Calculated properties

Calculations on La2YScO6 (P-6m2) with HSEsol yield a theoretical minimum direct energy gap of 2.954 eV.

Calculations on CuRu4Ni3 (P2/m) with LDA yield a mean atomic volume of 11.9 A^3/atom.

With HSE06, we obtain for WFeRu6 (P4/mmm) (+2.25% shear strain between [001] and [110]) (remark: not the ground state) a mean density of states in a window of roughly ±0.4 eV centred on EF of 0.834 states/eV per atom and a maximum site-projected spin moment of 3.418 μB.

Calculations on Ir7Zn (Fm-3m) with SevenNet-0 (machine-learned potential) yield a longitudinal wave velocity of the polycrystalline aggregate of 4.318 km s⁻¹, a S-wave velocity of the polycrystalline material of 1.758 km s⁻¹ and a θD from the mean sound velocity of 242.9 K.

With r2SCAN+rVV10, we obtain for Ba4Pt (Pm-3m) ((001) plane strained biaxially by -0.75%) a mean atomic volume of 50.0 A^3/atom.

With HSEsol, we obtain for ZrNbC2 (P-3m1) an elastic stiffness constant C33 of 555.2 GPa, an elastic stiffness constant C44 of 240.0 GPa, a Poisson's ratio νH in the Hill approximation of 0.198, a longitudinal wave velocity of the polycrystalline aggregate of 8.941 km s⁻¹, a S-wave velocity of the polycrystalline material of 5.487 km s⁻¹ and a θD from the mean sound velocity of 793.5 K.

With PBEsol, we obtain for Ti2NbPt (Ama2) a mean density of states in a window of roughly ±0.2 eV centred on EF of 0.769 states/eV per atom.

Calculations on Bi5As4Se (Immm) with r2SCAN yield a theoretical E_gap of 0.00 eV.

With MACE-MPA-0 (machine-learned potential), we obtain for ScMnCu2 (P4/mmm) (remark: doubtful: it relaxed to a cell whose proportions differ from the given one's by over 8%) a polycrystalline shear modulus in the Voigt-Reuss-Hill approximation of 31.13 GPa, an E_Hill of 84.00 GPa, an elastic stiffness constant C11 of 137.4 GPa, an elastic stiffness constant C12 of 44.92 GPa, an elastic stiffness constant C13 of 99.38 GPa and an elastic stiffness constant C33 of 125.3 GPa.

Calculations on LaNiNb2O7F (P4/mmm) with r2SCAN yield an electron band mass of 4.46 m0.

With PBEsol+SOC, we obtain for MnFe2PdPt2 (P4mm) (remark: not the ground state) a net magnetic moment μ of 1.81 μB/atom.

With rev-vdW-DF2, we obtain for Zr2PtS2Se4 (P3m1) a theoretical E_gap of 0.16 eV.

Calculations on V2ZrPd4Ge2Si2 (Immm) with TM yield a net magnetic moment μ of 0.26 μB/atom.

With r2SCAN+D4, we obtain for C18H10Cl2O2S2 (P-1) (P = 0.5 GPa) (remark: doubtful) an electron band mass of 5.31 m0.

Calculations on VSb3Te8 (R-3m) with PBEsol+DMFT yield a theoretical E_gap of 0.00 eV.

In experiments on PbS (Fm-3m), the volume is 25.91 Å³/atom (150 K, diffraction). With PBEsol, we obtain for PbS (R3m) a mean atomic volume of 31.0 A^3/atom.

With r2SCAN, we obtain for MnPdPtO6 (P-31m) (remark: not the ground state) a net magnetic moment μ of 0.33 μB/atom.

Calculations on Sr2PtCd3Ga4 (P-4m2) (on the lattice of Sr2PtZn3Ga4) with HISS yield a mean density of states in a window of roughly ±0.2 eV centred on EF of 0.326 states/eV per atom.

With evGW0@r2SCAN, we obtain for calcium-ferrite-type CaGa2O4 (Pnma) a theoretical E_gap of 5.61 eV.

With PET-OMat-S (machine-learned potential), we obtain for Pt2Ni3IrAl6 (Amm2) (remark: without LO-TO splitting) a top zone-centre optical mode of 391 cm⁻¹.

Experimentally, Mg2GeO4 (spinel, Fd-3m) has an optical gap of 5.1 eV (film, spectroscopic ellipsometry). With LAK, we obtain for Mg2GeO4 (Imma) a theoretical E_gap of 4.10 eV.

Calculations on EuSrTi2O6 (I-42m) (-0.75% biaxial strain in the (001) plane) with PBEsol yield a cell length a of 5.415 Å, a c lattice constant of 7.885 Å, a ρ of 6.195 g/cm^3, an average nearest-neighbour interatomic distance of 2.066 Å, a shortest bond length from Eu to its first coordination sphere of 2.492 Å and a longest Eu–X distance (X = first-shell neighbor) of 3.020 Å.

With r2SCAN, we obtain for Al2Ga2N3As (P3m1) (uniaxial strain ε = -3.6% along [0001]) a mean lateral strain ε_lat of 1.030 %.

Experiment gives C24H16S2 (P21) a = 11.686, b = 7.737, c = 10.674 Å (single crystal, 293 K, single-crystal X-ray diffraction, on the paper's own axes). Calculations on C24H16S2 (P2_1) with rVV10 yield a cell length a of 10.57 Å, a lattice parameter b of 7.507 Å, a c lattice constant of 11.49 Å, a ρ of 1.460 g/cm^3, an average nearest-neighbour interatomic distance of 1.211 Å and a β (conventional cell) of 113.2 °.